T′-Nd2CuO4 by DFT (PBEsol) (remark: without LO-TO splitting) → highest-frequency Γ mode without LO–TO splitting 513 cm^-1 [experimental value: highest zone-centre phonon 511 cm⁻¹ (tetragonal T' structure, single crystal, infrared reflectivity)]
rutile-type RuO2 by PET-OMat, harmonic, on a structure that the potential relaxed and DFT didn't (remark: without LO-TO splitting) → highest-frequency Γ mode without LO–TO splitting 668 cm^-1 [experimental value: highest zone-centre phonon 716 cm⁻¹ (rutile, single crystal, B2g, highest of Raman-active modes only, Raman scattering)]
perovskite YFeO3 by rev-vdW-DF2 (remark: without LO-TO splitting) → highest-frequency Γ mode without LO–TO splitting 556 cm^-1
rock-salt LiBr (space group Fm-3m, No. 225) by BLYP (remark: without LO-TO splitting) → highest-frequency Γ mode without LO–TO splitting 78 cm^-1 [experimental value: LiBr (Fm-3m): highest zone-centre phonon 171 cm⁻¹ (film, 295 K, far-infrared transmission minimum)]
cubic CdO (space group Fm-3m, No. 225) by PET-OMat, harmonic, on a structure that the potential relaxed and DFT didn't (remark: without LO-TO splitting) → highest-frequency Γ mode without LO–TO splitting 231 cm^-1 [experimental value: highest zone-centre phonon 262 cm⁻¹ (rocksalt, infrared measurements)]
monoclinic NiWO4 (space group P2/c, No. 13) by vdW-DF3-opt2 (remark: without LO-TO splitting) → highest-frequency Γ mode without LO–TO splitting 823 cm^-1 [experimental value: highest zone-centre phonon 891 cm⁻¹ (wolframite, monoclinic, powder, Raman)]
rock-salt SrSe by DFT (PBE) (remark: without LO-TO splitting) → highest-frequency Γ mode without LO–TO splitting 127 cm^-1 [experimental value: zone-centre TO phonon 141 cm⁻¹]
perovskite YTiO3 (space group Pnma) by rev-vdW-DF2 (remark: without LO-TO splitting) → highest-frequency Γ mode without LO–TO splitting 532 cm^-1 [experimental value: highest zone-centre phonon 650 cm⁻¹ (single crystal, 80 K, polarized Raman scattering)]
gahnite (ZnAl2O4) by BEEF-vdW (remark: without LO-TO splitting) → highest-frequency Γ mode without LO–TO splitting 742 cm^-1 [experimental value: highest zone-centre phonon 758 cm⁻¹ (single crystal, Raman)]
ZnCr2O4 (space group Fd-3m) by revPBE (remark: without LO-TO splitting) → highest-frequency Γ mode without LO–TO splitting 630 cm^-1 [experimental value: highest zone-centre phonon 688 cm⁻¹ (cubic spinel, single crystal, 300 K, Raman scattering)]
orthorhombic Ag2WO4 (space group Pnn2, No. 34) by rev-vdW-DF2 (remark: without LO-TO splitting) → highest-frequency Γ mode without LO–TO splitting 849 cm^-1 [experimental value: Ag2WO4 (Fd-3m): highest zone-centre phonon 912 cm⁻¹ (powder, micro-Raman)]
anatase TiO2 (space group I41/amd) by PET-MAD, harmonic, on a structure that the potential relaxed and DFT didn't (remark: without LO-TO splitting) → highest-frequency Γ mode without LO–TO splitting 606 cm^-1 [experimental value: highest zone-centre phonon 639 cm⁻¹ (anatase, powder, Raman)]
hcp Zn (space group P63/mmc) by PET-OMAD, harmonic, on a structure that the potential relaxed and DFT didn't (remark: without LO-TO splitting) → highest-frequency Γ mode without LO–TO splitting 159 cm^-1 [experimental value: highest zone-centre phonon 4.57 THz (hcp, 80 K, Γ3+ mode)]
hexagonal Ta4AlC3 (space group P6_3/mmc, No. 194) by optB88-vdW (remark: without LO-TO splitting) → highest-frequency Γ mode without LO–TO splitting 668 cm^-1 [experimental value: highest zone-centre phonon 685 cm⁻¹ (α, highest Raman-active mode, E1g, Raman spectroscopy)]
zircon LuVO4 by BEEF-vdW (remark: without LO-TO splitting) → highest-frequency Γ mode without LO–TO splitting 871 cm^-1 [experimental value: highest zone-centre phonon 899 cm⁻¹ (Raman)]
2H-WSe2 by r2SCAN+D3 (remark: without LO-TO splitting) → highest-frequency Γ mode without LO–TO splitting 311 cm^-1 [experimental value: highest zone-centre phonon 310 cm⁻¹ (resonant Raman scattering)]
chalcopyrite AgGaS2 by DFT (LDA) (remark: without LO-TO splitting) → highest-frequency Γ mode without LO–TO splitting 362 cm^-1 [experimental value: highest zone-centre phonon 368 cm⁻¹ (a transverse E mode)]
roquesite (CuInS2) by r2SCAN0 (remark: without LO-TO splitting) → highest-frequency Γ mode without LO–TO splitting 341 cm^-1 [experimental value: highest zone-centre phonon 328 cm⁻¹ (infrared spectroscopy)]
cubic Cs2AgBiBr6 (space group Fm-3m, No. 225) by RPBE (remark: without LO-TO splitting) → highest-frequency Γ mode without LO–TO splitting 146 cm^-1 [experimental value: highest zone-centre phonon 177.3 cm⁻¹ (single crystal, multi-wavelength Raman spectroscopy)]
cubic Mg2Si (space group Fm-3m, No. 225) by revPBE+D3 (remark: without LO-TO splitting) → highest-frequency Γ mode without LO–TO splitting 308 cm^-1 [experimental value: highest zone-centre phonon 267 cm⁻¹ (at 300 K)]
rock-salt PbTe by revPBE (remark: negative for an imaginary frequency, though too near zero to be told from a real one; without LO-TO splitting) → highest-frequency Γ mode without LO–TO splitting -9 cm^-1 [experimental value: highest zone-centre phonon 31.69 cm⁻¹ (300 K, zone-centre TO phonon)]
3C-SiC (space group F-43m, No. 216) by LAK (remark: without LO-TO splitting) → highest-frequency Γ mode without LO–TO splitting 801 cm^-1 [experimental value: highest zone-centre phonon 797.5 cm⁻¹ (3C (zinc blende), 292 K, FTIR reflectance)]
zero-dimensional perovskite Cs4PbBr6 by PET-MAD, harmonic, on a structure that the potential relaxed and DFT didn't (remark: without LO-TO splitting) → highest-frequency Γ mode without LO–TO splitting 126 cm^-1 [experimental value: Cs4PbBr6 (R-3c): highest zone-centre phonon 126 cm⁻¹ (film, Raman spectroscopy)]
bismuthinite (Bi2S3) (space group Pnma, No. 62) by RPBE (remark: it relaxed far from the starting structure; without LO-TO splitting) → highest-frequency Γ mode without LO–TO splitting 295 cm^-1